compound & symmetry & system & functional & remark & result & experiment \\
\hline
MgCdTe2 & R3m, rhombohedral & - & r²SCAN+D3(BJ) & - & heat of formation -0.78 eV atom⁻¹ & - \\
GeO2 & P4_32_12, tetragonal & - & DFT-PBEsol & without LO-TO splitting & highest-frequency Γ mode without LO–TO splitting 908 cm⁻¹ & GeO2 (rutile, P42/mnm): highest zone-centre phonon 870 cm⁻¹ (single crystal, nonpolarized backscattering Raman) \\
GeSi3O8 & C2/m & +2% uniaxial strain along [001] & DFT (LDA) & - & me* 0.48 m_e & - \\
V4CN3 & Pm-3m, cubic & - & TPSS & - & ν_VRH 0.273; vL (polycrystal) 9.575 km/s; polycrystalline transverse sound velocity 5.349 km/s; ΘD (elastic) 860.2 K & - \\
wurtzite CdSe & - & - & PBE+D3 & - & lowest optical phonon frequency at Γ (imaginary shown as negative) 23.10 cm⁻¹ & - \\
BaSrTi2O6 & R3m, rhombohedral & under biaxial strain of +2% in the (0001) plane & PET-OMat-S+D3(BJ) (machine-learned potential) & - & volume 13.0 Å³/atom & - \\
ScIn2GaN4 & Cm, monoclinic & under biaxial strain of -1.5% in the (001) plane & GLLB-SC & doubtful & hole effective mass (harmonic mean over directions) 1.177 m_e & - \\
LiNbO3 & R-3 & R3 order with 57% unlike pairs & DFT-PBEsol & - & heat of formation -2.56 eV atom⁻¹ & LiNbO3 (R3c): formation enthalpy -1338 kJ/mol \\
Ti3NbSi4 & Pmmm & - & PET-OMAD-S (machine-learned potential) & - & GH 52.06 GPa; E_Hill 138.9 GPa & - \\
Sr2Y2CP2 & P-6m2 & - & PET-MAD-S 1.6 (machine-learned potential) & - & elastic tensor component C44 20.20 GPa & - \\
TiMoS2Se2 & P3m1, trigonal & - & PBE+D3(BJ) & - & electronic DOS in a window of about ±0.4 eV centered on the Fermi energy 0.262 states/eV per atom & - \\
CoNi3SiGe3 & Pm, monoclinic & - & DFT (r2SCAN) & - & lattice constant a 5.231 Å; unit-cell parameter b 3.371 Å; unit cell dimension c 5.820 Å; mass density 7.784 g cm⁻³; average nearest-neighbor distance 2.303 Å; ∠(a, c) of the conventional cell 90.20 degrees & - \\